Simulation summary

Formula  Space group  expt.  Functional  Result
Mn2FeO4  I41/amd  Mn2FeO4 (spinel): saturation moment per atom = 0.221 μB  DFT-r2SCAN  largest site-resolved magnetic moment 3.56 μB; saturation magnetic polarisation J_s 0.62 T; abs((N_↑ − N_↓)/(N_↑ + N_↓)) at E_F 100 %; energy by which FM order is favored over the best competing order -246 meV per magnetic atom
barium strontium bismuth oxide Ba2Sr2Bi2O9  #164  -  r2SCANh  calculated E_g^dir 1.74 eV; calculated band gap in the presence of spin-orbit coupling 1.61 eV; theoretical density 6.89 g/cc; energy relative to competing phases 48 meV per atom
Sc3TiFe2Si4  Cm  -  DFT-PBE  calculated E_g 0.00 eV
Mg2RhH5  I4mm  -  DFT-r2SCAN  net magnetic moment μ 0.00 μB per atom
TlFe2OF5  #71  -  r2SCAN+U  average volume per atom 14.1 Å3/atom
lanthanum rhenium nitride La3Re2N7  #139  -  DFT-r2SCAN  theoretical density 9.25 g/cc; energy relative to competing phases 10 meV per atom; cohesive energy 6.11 eV/atom; N(E_F) 0.16 per eV per atom
PtC6Bi2  R-3m  -  r2SCAN+rVV10  calculated E_g 0.00 eV
Mn5CoGa2  Pmm2  -  DFT-r2SCAN  theoretical density 7.13 g/cc; cohesive energy 3.49 eV/atom; N(E_F) 0.61 per eV per atom
BaMg2Cu2  I4/mmm  -  DFT-PBE  formation enthalpy -0.06 eV/atom
chalcopyrite BeCN2  -  -  DFT-r2SCAN  theoretical density 3.34 g/cc; energy relative to competing phases 130 meV per atom; cohesive energy 5.71 eV/atom
lithium iron scandium sulfide LiFeScS3  #161  -  r2SCAN+rVV10  largest site-resolved magnetic moment 3.39 μB; saturation magnetic polarisation J_s 0.00 T; energy by which FM order is favored over the best competing order -105 meV per magnetic atom
Li3B2O4F  P21  -  DFT-r2SCAN  theoretical density 2.22 g/cc; energy relative to competing phases 26 meV per atom; cohesive energy 5.59 eV/atom
Li3LuO3  C2/c  -  HSEsol  calculated E_g^dir 6.49 eV; theoretical density 5.89 g/cc; energy relative to competing phases 27 meV per atom
spinel silver orthomolybdate  -  optical gap = 3.38 eV (the highest of five samples, the lowest being 3.30 eV, at an unstated temperature, by diffuse reflectance, on a powder)  r2SCAN+rVV10  calculated E_g^dir 2.35 eV
HfGeS3  #62  -  r2SCAN+rVV10  average volume per atom 23.0 Å3/atom
CeHgAsN  #129  -  DFT-HSE06  calculated E_g^dir 0.52 eV